First-principles data

Within r2SCAN meta-GGA, monoclinic Mg6SSe5 (Cm) is found to have a conduction-band effective mass of 0.23 m₀.

Within r²SCAN+D3(BJ), a 2D form of ordered InSe0.5S0.5 (remark: doubtful) is found to have an IP of 6.56 eV.

A 2D form of Sb2SeTe2 was studied in r²SCAN+D3(BJ) (remark: doubtful), where its IP equals 5.01 eV.

Within DFT (PBEsol), M'-type yttrium orthotantalate is found to have a formation enthalpy of -3.37 eV per atom. Measurements on it find a formation enthalpy of -2067 kJ/mol (M' monoclinic, powder, 298 K, oxide melt solution calorimetry with literature oxide enthalpies).

Within DFT (PBEsol), In2MnAlO6 (P-3m1) (2 + 2 superlattice) is found to have a formation enthalpy of -1.97 eV per atom.

Within DFT (PBE), tetragonal Fe2CoNi (P4/mmm) is found to have a formation enthalpy of 0.00 eV per atom.

trigonal Li2Ag3Au3 (P-3m1) (SL with (m, n) = (2, 2)) was studied in DFT (PBEsol), where its mass density equals 12.13 g cm⁻³, its average nearest-neighbor distance ⟨d_NN⟩ equals 2.764 Å, its length of lattice vector a equals 5.576 Å, its cell parameter along the c axis equals 9.441 Å, its average distance between Ag and its 12 nearest neighbours equals 2.828 Å and its average distance between Au and its 12 nearest neighbours equals 2.821 Å.

monoclinic ordered HfSTe0.5Se0.5 (Cm) (SL with (m, n) = (1, 1)) was studied in r²SCAN+rVV10 (remark: doubtful: it includes the strain energy of another functional's geometry), where its formation enthalpy equals -1.56 eV per atom.

Within DFT (PBEsol), orthorhombic MnCoPt3Ni3 (Pmm2) (SL with (m, n) = (1, 1)) is found to have an average distance between Co and its 12 nearest neighbours of 2.594 Å.

Within PET-MAD-S 1.6 (machine-learned potential), Cd3ZnS2TeSe (Pm) (1 + 1 superlattice) is found to have a B_0 of 51 GPa.

A sheet of GaSe (two layers, turned 180°, Se over Ga) was studied in PBE+D3(BJ), where its IP equals 5.49 eV.

Within DFT (PBEsol), tetragonal NiAuMgZn (P4/mmm) (SL with (m, n) = (1, 1)) (remark: doubtful: it includes the strain energy of another functional's geometry) is found to have a formation enthalpy of -0.27 eV per atom.

Ti2AlC MAX phase (P63/mmc) was studied in DFT (PBEsol), where its density of states within about 0.4 eV of the Fermi energy equals 0.404 states/eV per atom.

Within SCAN, a 2D form of SnZnSe2 (bilayer, parallel stacking, Se over Se) (remark: doubtful) is found to have an IP of 6.45 eV.

Within DFT (PBEsol), orthorhombic PdNiGe2 (Pmc21) (remark: doubtful: it includes the strain energy of another functional's geometry) is found to have a formation enthalpy of -0.42 eV per atom.

monoclinic Ni3Sn2Bi2 (Cm) was studied in DFT (PBEsol), where its length of lattice vector a equals 12.43 Å, its b lattice parameter equals 4.108 Å, its cell parameter along the c axis equals 5.376 Å, its mass density equals 10.41 g cm⁻³, its average nearest-neighbor distance ⟨d_NN⟩ equals 2.620 Å and its lattice angle β of the conventional cell equals 105.1 °.